OFR2 run on Ta4Mo3Ir (Pmmm) finished: density of states within about 0.2 eV of the Fermi level = 0.554 states/eV per atom
LMBJ run on C28H22O2S4 (P2_1/c), P = 3 GPa finished: calculated smallest direct gap = 1.422 eV
PBEsol+DMFT run on CoPt2Ni9 (P-3m1), -0.5% isotropic strain within the (0001) plane finished: largest lasting moment of a d shell in the paramagnet = 1.616 μB, largest instantaneous moment of a d shell = 1.883 μB
HISS run on Hf2AlO (P63/mmc) finished: lowest optical phonon at the zone centre (negative if imaginary) = 69.00 cm⁻¹
r²SCAN run on γ-brass Cu9In4, P = 7.5 GPa (remark: without LO-TO splitting) finished: top optical phonon = 257 cm⁻¹
HSE06+D3 run on cyanobenzene (C7H5N) (Pc) finished: volume = 10.6 Å³ per atom [observed: volume 10.72 Å³/atom (135 K, diffraction)]
HSE06 run on Fr3RbCu4 (Pmmm), -0.5% biaxial strain in the (001) plane finished: calculated band gap = 0.00 eV
HSE06 run on Na2CuCl3 (I4/mmm) finished: mean electron mass = 0.38 electron masses
Stillinger-Weber (force field) run on Hg2Zn3Te5 (I-4m2), +1.5% isotropic strain within the (001) plane finished: energy relative to the unstrained cell = 2.756 meV/atom, mean in-plane stress, positive in tension = 0.971 GPa
PET-OMat-S (machine-learned potential) run on TaFe2Al (P4/mmm), on the lattice of VFe2Al finished: lowest optical phonon at the zone centre (negative if imaginary) = 173.8 cm⁻¹
PBEsol run on Ag3Rh3Cu6Al4 (Cm) finished: mean distance from the Cu site to its first shell of neighbours = 2.715 Å
SevenNet-0 (machine-learned potential) run on Fe3CuPtNi7 (Pmmm) finished: volume = 11.6 Å³ per atom